First-principles data

1. α-Ti in P6₃/mmc, (0001) in-plane biaxial strain of -1.2%: r²SCAN (remark: without LO-TO splitting) maximum zone-center phonon frequency (no LO-TO splitting) 167 cm-1
2. hexagonal MoP, -1.5% [112̄0] uniaxial strain, lateral dimensions fixed: PET-OMAD-S (machine-learned potential) (remark: without LO-TO splitting) maximum zone-center phonon frequency (no LO-TO splitting) 410 cm-1 [experimental value: unstrained MoP (P-6m2): highest zone-centre phonon 409 cm⁻¹ (single crystal, Raman at room temperature)]
3. 2H-InAgO₂ in P6₃/mmc: GGA-PBEsol (remark: without LO-TO splitting) maximum zone-center phonon frequency (no LO-TO splitting) 639 cm-1 [experimental value: InAgO2 (3-layer polytype, R-3m): highest zone-centre phonon 614 cm⁻¹ (powder, Raman)]
4. cubic ordered Ti₀.₅Zr₀.₅Ni in Fm3̄m: GGA-PBEsol (remark: without LO-TO splitting) maximum zone-center phonon frequency (no LO-TO splitting) 229 cm-1
5. trigonal WZrN in P3m1: r²SCAN (remark: without LO-TO splitting) maximum zone-center phonon frequency (no LO-TO splitting) 548 cm-1
6. L12 Pt₃Y in Pm3̄m: r²SCAN (remark: without LO-TO splitting) maximum zone-center phonon frequency (no LO-TO splitting) 197 cm-1
7. hexagonal La₂O₃ in P3̄m1, at a pressure of 2 GPa: PET-OMAD-S (machine-learned potential) (remark: doubtful: it relaxed to a cell whose proportions differ from the given one's by over 8%; without LO-TO splitting) maximum zone-center phonon frequency (no LO-TO splitting) 354 cm-1 [experimental value: La2O3 (P-3m1) at ambient pressure: highest zone-centre phonon 408 cm⁻¹ (single crystal, Raman spectroscopy)]
8. rhombohedral GaCuS₂ in R3̄m: vdW-DF-cx (remark: without LO-TO splitting) maximum zone-center phonon frequency (no LO-TO splitting) 422 cm-1 [experimental value: GaCuS2 (chalcopyrite, I-42d): highest zone-centre phonon 372 cm⁻¹ (Raman spectroscopy)]
9. rhombohedral CaCN₂ in R3̄m, (0001) in-plane biaxial strain of +0.75%: PET-MAD-S 1.6 (machine-learned potential) (remark: without LO-TO splitting) maximum zone-center phonon frequency (no LO-TO splitting) 1991 cm-1 [experimental value: unstrained CaCN2 (R-3m): highest zone-centre phonon 2031 cm⁻¹ (powder, IR absorption)]
10. galena (PbS) in Fm-3m, at 3 GPa: GGA-PBEsol (remark: without LO-TO splitting) maximum zone-center phonon frequency (no LO-TO splitting) 101 cm-1 [experimental value: PbS (Fm-3m) at ambient pressure: highest zone-centre phonon 65.04 cm⁻¹ (300 K, zone-centre TO phonon)]
11. hexagonal-diamond Ge, at a pressure of 3 GPa: PET-OMAD-S (machine-learned potential) (remark: without LO-TO splitting) maximum zone-center phonon frequency (no LO-TO splitting) 297 cm-1 [experimental value: Ge (4-layer polytype, P63/mmc) at ambient pressure: highest zone-centre phonon 299 cm⁻¹ (powder, Raman)]
12. RuNiAl2 in P4/mmm, on the lattice of RuNiSi2: GGA-PBEsol (remark: without LO-TO splitting) maximum zone-center phonon frequency (no LO-TO splitting) 433 cm-1
13. tetragonal NbTiCAs in P4/mmm: MACE-MPA-0 (machine-learned potential) (remark: without LO-TO splitting) maximum zone-center phonon frequency (no LO-TO splitting) 359 cm-1
14. rock-salt LiH: PET-OMAD-S (machine-learned potential) (remark: without LO-TO splitting) maximum zone-center phonon frequency (no LO-TO splitting) 541 cm-1 [experimental value: highest zone-centre phonon 592.4 cm⁻¹]
15. cubic KI in Fm3̄m: DFT-LDA (remark: without LO-TO splitting) maximum zone-center phonon frequency (no LO-TO splitting) 116 cm-1 [experimental value: KI (Fm-3m): highest zone-centre phonon 101 cm⁻¹ (film, far-infrared transmission)]
16. tetragonal Zn₂MgO₃ in I4̄m2: GGA-PBEsol (remark: without LO-TO splitting) maximum zone-center phonon frequency (no LO-TO splitting) 579 cm-1
17. zinc-blende CdTe in F-43m, at 2 GPa: GGA-PBEsol (remark: without LO-TO splitting) maximum zone-center phonon frequency (no LO-TO splitting) 153 cm-1 [experimental value: CdTe (F-43m) at ambient pressure: highest zone-centre phonon 141 cm⁻¹ (Raman scattering)]
18. rhombohedral Sc₂Ni₃S₂ in R3̄m: GGA-PBEsol (remark: without LO-TO splitting) maximum zone-center phonon frequency (no LO-TO splitting) 404 cm-1
19. tetragonal Ti₃Ru₂ in I4/mmm: r²SCAN (remark: without LO-TO splitting) maximum zone-center phonon frequency (no LO-TO splitting) 332 cm-1
20. orthorhombic CuIrW₂ in Pmm2: PET-OMat-S (machine-learned potential) (remark: without LO-TO splitting) maximum zone-center phonon frequency (no LO-TO splitting) 219 cm-1
21. antifluorite Mg₂Ge: PET-OMAD-S (machine-learned potential) (remark: without LO-TO splitting) maximum zone-center phonon frequency (no LO-TO splitting) 249 cm-1
22. Al2AsSb in P-4m2, -2% biaxial strain in the (001) plane: rSCAN (remark: without LO-TO splitting) maximum zone-center phonon frequency (no LO-TO splitting) 377 cm-1
23. chalcopyrite InCuTe₂, at a pressure of 1.5 GPa: GGA-PBEsol (remark: without LO-TO splitting) maximum zone-center phonon frequency (no LO-TO splitting) 192 cm-1
24. tetragonal WGeTi in I4mm: r²SCAN (remark: without LO-TO splitting) maximum zone-center phonon frequency (no LO-TO splitting) 292 cm-1
25. rhombohedral CsO₃Cl in R3m: GGA-PBEsol (remark: without LO-TO splitting) maximum zone-center phonon frequency (no LO-TO splitting) 926 cm-1
26. NaO3Br in R3m: SevenNet-0 (machine-learned potential) (remark: without LO-TO splitting) maximum zone-center phonon frequency (no LO-TO splitting) 782 cm-1
27. AlB2-type HfB₂ in P6/mmm, at a pressure of 7.5 GPa: GGA-PBEsol (remark: without LO-TO splitting) maximum zone-center phonon frequency (no LO-TO splitting) 849 cm-1
28. rhombohedral ordered InP₀.₅Sb₀.₅ in R3m: PET-OMAD-S (machine-learned potential) (remark: without LO-TO splitting) maximum zone-center phonon frequency (no LO-TO splitting) 292 cm-1
29. 2H-AlCuO₂: GGA-PBEsol (remark: without LO-TO splitting) maximum zone-center phonon frequency (no LO-TO splitting) 839 cm-1 [experimental value: AlCuO2 (delafossite 3R, R-3m): highest zone-centre phonon 773 cm⁻¹ (powder, 300 K, Raman spectroscopy)]
30. tetragonal SnPb₂S₃ in I4/mmm: GGA-PBEsol (remark: without LO-TO splitting) maximum zone-center phonon frequency (no LO-TO splitting) 200 cm-1
31. CsCl-type IrGa in Pm-3m: PET-OMAD-S (machine-learned potential) (remark: without LO-TO splitting) maximum zone-center phonon frequency (no LO-TO splitting) 179 cm-1
32. HfTaNb2N4 in P-6m2: PET-MAD-S 1.6 (machine-learned potential) (remark: without LO-TO splitting) maximum zone-center phonon frequency (no LO-TO splitting) 687 cm-1